Crystal, Space group, Case, Functional, Remark, Result, expt.
trigonal KNaCu2Se2, P-3m1, "biaxial ε_∥ = -2%, (0001) plane", DFT-LDA, -, computed direct band gap 0.523 eV, -
monoclinic Cd4Zn2Se3STe2, C2, -, PET-OMAD-S+D3(BJ) (machine-learned potential), -, polycrystalline shear modulus in the Voigt-Reuss-Hill approximation 13.41 GPa; E_Hill 37.28 GPa; highest Γ-point phonon frequency of the simulation cell 278.5 cm^-1; formation energy referenced to the I-4m2 phases of Cd2ZnS2Te and Cd2ZnSe2Te 1.160 meV per atom; Poisson's ratio (Voigt–Reuss–Hill average) 0.390; longitudinal sound velocity v_l (polycrystalline) 3.590 km s⁻¹, -
tetragonal Fr4Na4TeSe3, I4mm, -, DFT (PBEsol), -, average high-frequency dielectric constant 4.670; long-wavelength index of refraction (isotropic average) 2.161; birefringence n_∥ − n_⊥ relative to the optic axis -0.011, -
trigonal Hf4CN3, P-3m1, -, r2SCAN+SOC, -, mean atomic volume 12 A^3/atom, -
Sc2TeS, P63/mmc, -, WC, -, mean atomic volume 20 A^3/atom, -
trigonal In3AlP2As2, P3m1, uniaxial strain ∥ [1-100]: -4.5%, CHGNet 0.3.0 (machine-learned potential), -, mean atomic volume 26 A^3/atom, -
rhombohedral LuInC3N6, R3, -, DFT (PBEsol), -, average electron effective mass 0.85 m_e, -
rhombohedral InAl5N4P2, R3, -, rev-vdW-DF2, -, average electron effective mass 0.25 m_e, -
rhombohedral BaSrNBr, R3m, -, LAK, -, ΔE_f -1.5 eV per atom, -
hexagonal MgYCu2, P6_3/mmc, -, PET-OMat-S (machine-learned potential), -, ΔE_f -0.2 eV per atom, -
triclinic Ba3Hf3Sb2P4, P-1, -, DFT-LDA, -, "near-Fermi-level density of states (DOS, window half-width ≈ 0.4 eV) 0.257 states/eV per atom", -
cubic FrRbTiCl6, F-43m, -, r2SCAN meta-GGA, doubtful, average electron effective mass 2.99 m_e, -
half-Heusler HfPdSn, -, under an applied pressure of 1.5 GPa, MACE-MPA-0+D3(BJ) (machine-learned potential), -, mean atomic volume 21 A^3/atom, HfPdSn (F-43m) at ambient pressure: volume = 20.83 Å³/atom (diffraction)
CrB-type ScSi, Cmcm, -, AM05, -, "near-Fermi-level density of states (DOS, window half-width ≈ 0.2 eV) 0.521 states/eV per atom; average Fermi velocity 4.237 10⁵ m/s", -
tetragonal InAlGa2As4, I-4, -, r2SCAN+D4+SOC, -, formation energy referenced to the I-42m phases of InGa3As4 and InAl3As4 1.898 meV per atom, -
tetragonal BaO, P4_2/mnm, -, DFT (PBEsol), -, mean atomic volume 26 A^3/atom, -
tetragonal CuZn2InS4, I-42m, in the unit cell of CuZn2GaS4, MN15, -, computed direct band gap 3.880 eV, -
hexagonal PdWP2, P6_3/mmc, in the unit cell of NiWP2, DFT (PBEsol), -, "near-Fermi-level density of states (DOS, window half-width ≈ 0.2 eV) 0.234 states/eV per atom", -
La2Ni2I, P-6m2, -, HSE06 hybrid DFT, -, "near-Fermi-level density of states (DOS, window half-width ≈ 0.2 eV) 0.525 states/eV per atom", -
trigonal W2Ti4C5Si, P3m1, -, PET-OMat-S (machine-learned potential), -, mean atomic volume 11 A^3/atom, -
tetragonal TaMo2Pt, P4_2/mmc, -, MACE-MPA-0 (machine-learned potential), -, bulk modulus B 274 GPa, -
cubic Be4IrAl, F-43m, -, HSE06 hybrid DFT, -, computed energy band gap 1.2 eV, -
Pd2In3, P-3m1, -, TASK, -, "near-Fermi-level density of states (DOS, window half-width ≈ 0.2 eV) 0.262 states/eV per atom", -
tetragonal SrMgAg5, I-4m2, -, mBEEF, doubtful: it includes the strain energy of another functional's geometry, ΔE_f -0.3 eV per atom, -